DFT results

crystal	space group	system	method	calculated lowest direct bandgap [eV]	experiment
W2S3Te	P3m1	uniaxial strain ε = -3.6% along [1-100]	revPBE	1.250	-
In3GaTeSe3	P3m1	-	HSE06@PBE	0.603	-
HfGeO4	I-4m2	-	GW (G₀W₀@PBE)	5.347	-
HfSnSi2O8	P2	+1% biaxial strain in the (010) plane	DFT-LDA	3.151	-
ZrSSe	-	freestanding sheet, in-plane εxx = εyy = -0.8%	HSE06@PBE	2.284	-
Cd3ZnTe4	P3m1	-	HSE06@PBE	1.318	-
AlBP2	P3m1	-1% biaxial strain in the (0001) plane	DFT (PBE)	0.997	-
Ga2AlPAs2	P3m1	biaxial ε∥ = +1.5%, (11-20) plane	HSE06@PBE	1.591	-
Ga4P2AsSb	I-4	+1.6% biaxial strain in the (110) plane, other dimensions held	DFT (PBE)	0.593	-
Na2SrGeS4	I-42m	uniaxial strain ε = +1.5% along [001]	HSE06@PBE	3.611	unstrained Na2SrGeS4 (R3c): band gap 3.8 eV (powder, optical absorption edge)
GaAlO3	Cm	applied [001]–[010] shear of +3.6%	DFT-LDA	2.890	GaAlO3 (alloy, R-3c): band gap 6.45 eV (film, XPS energy-loss onset)
Sb3N5	Cmcm	-	mBJ	1.174	-
cubic LaAlO3	Pm-3m	biaxial ε∥ = +1%, (001) plane	TASK	4.805	unstrained LaAlO3 (R-3c): band gap 5.6 eV (single crystal, optical measurement)
Al8Te2Se3S3	P3m1	keeping the Ga8Te2Se3S3 lattice	HSEsol	2.036	-
GeSi2N4	P21/m	biaxial ε∥ = +2%, (001) plane	DFT (PBE)	3.454	-
Cu2O	Pn-3m	biaxial ε∥ = -1.5%, (001) plane	GW (G₀W₀@PBE)	0.998	unstrained Cu2O (Pn-3m): band gap 2.1 eV (direct)